Calculated properties

At the HSE06@PBE level, a nanosheet of Bi3SbTe6 (space group Pm) (2 layers) shows an ionization energy of 5.0 eV.
At the PET-MAD-S 1.6 (machine-learned potential) level, YSc4N5 (space group I4/m) (remark: without LO-TO splitting) shows a highest zone-center phonon of 567 cm⁻¹.
According to LDA, the (010) surface of SnSiO4 (space group Cmmm) (6.5 Å film) (remark: doubtful: it includes the strain energy of another functional's geometry) has a surface energy of 1.4 J/m².
According to LDA, D1a MoNi4 has a density of states within about 0.2 eV of the Fermi level of 1.014 states/eV per atom.
According to SCAN, the (010) surface of anti-PbCl2-type Rb2S (10.1 Å film) has a computed band gap of 2.0 eV.
According to LDA, a slab cut parallel to the (110) plane of HgTe (about 12 Å thick, with S for the outermost Te) has an ionization energy of 5.4 eV.
At the GGA-PBEsol level, the neutral point defect Pb_Sn in PbSnSSe (space group Pmm2) (32-atom cell, from the pure elements) shows a formation energy of -0.2 eV.
At the GGA-PBEsol level, a sheet of InGaSe2 shows a mean in-plane Young's modulus of the sheet of 59.01 N/m.
At the r²SCAN level, a sheet of InTe shows a mean in-plane Young's modulus of the sheet of 45.12 N/m.
According to r²SCAN, the point defect Pt_Ni in YNiC2 (space group Amm2) (1 in 8) has a density of states within about 0.4 eV of the Fermi level of 0.285 states/eV per atom.
According to GGA-PBEsol, La substituting for Hf (4-fold site) in Hf3TiO8 (space group Fmm2) (1 in 6) has a lattice constant a of 7.448 Å, a lattice constant b of 6.966 Å, a lattice constant c of 10.45 Å, a mean distance from the doped site to its 4 nearest neighbours of 2.350 Å and a change in volume per atom of 5.923 %.
At the PBE+D3(BJ) level, the (110) surface of α-CuInSe2 (6.2 Å film) shows an ionization energy of 5.1 eV. In experiments on CuInSe2 (I-42d), the ionisation energy is 5.65 eV (single crystal, (011) face, photoelectron spectroscopy).
According to PET-OMAD-S (machine-learned potential), Tl3AsSe3 (space group R3m) has a formation energy of -0.3 eV per atom.
At the SCAN level, Ge2CO2 (space group I-4m2) shows an electron effective mass of 0.29 electron masses.
According to GGA-PBE, the (101) surface of CuO (space group P42/mmc) (10.3 Å film) has a density of states within about 0.2 eV of the Fermi level of 0.618 states/eV per atom.
According to HSE06, the neutral point defect H_i in normal spinel MgIn2O4 (28-atom cell) (remark: doubtful) has a net spin moment of the cell of 0.500 μB and a largest spin moment on one atom of 0.063 μB.
According to GGA-PBE, the (11-20) surface of Pb4SnSe3Te2 (space group R3m) (4.5 Å film) has a surface energy of 0.2 J/m².
At the r²SCAN level, a nanosheet of ordered TaSe1.25S0.75 shows a work function of 5.7 eV.
According to MACE-MPA-0+D3(BJ) (machine-learned potential), the neutral point defect v_In in CuAu-type In0.5Ga0.5As (32-atom cell, from the pure elements) has a formation energy of 1.8 eV.
At the GGA-PBE level, the point defect Sb_Ta in ZrTaTe4 (space group P-3m1) (1 in 4) (remark: doubtful: it includes the strain energy of another functional's geometry) shows a substitution energy of 0.9 eV.
At the HSE06 level, a nanosheet of ZrSe2 shows an ionization energy of 6.2 eV.
At the GGA-PBE level, the point defect Pb_Ti in a sheet of TiCl3 (25% Pb) shows a work function of 5.4 eV.
At the r²SCAN level, the point defect Sb_Sn in SnGe4Si (space group P3m1) (1 in 4) (remark: doubtful) shows a substitution energy of 0.6 eV.
According to GGA-PBEsol, ordered Sn0.5Ge0.5 (space group P3m1) has a density of states within about 0.4 eV of the Fermi level of 0.152 states/eV per atom.